r²SCAN gives wurtzite AlN [P63mc] (-0.75% biaxial strain in the (11-20) plane) a mean atomic volume of 10.3 Å3/atom. When unstrained AlN (P63mc) is measured, the volume is 10.43 Å³/atom (diffraction).

PBEsol predicts that InB4PAs4 [I-4] has a direction-averaged optical dielectric constant of 12.35 and a mean long-wavelength refractive index of 3.514.

HISS gives Ba2AlTaO6 [P4/mmm] a computed energy gap of 3.14 eV.

LDA predicts that TiMoC [Pmn21] has a mean atomic volume of 12.0 Å3/atom.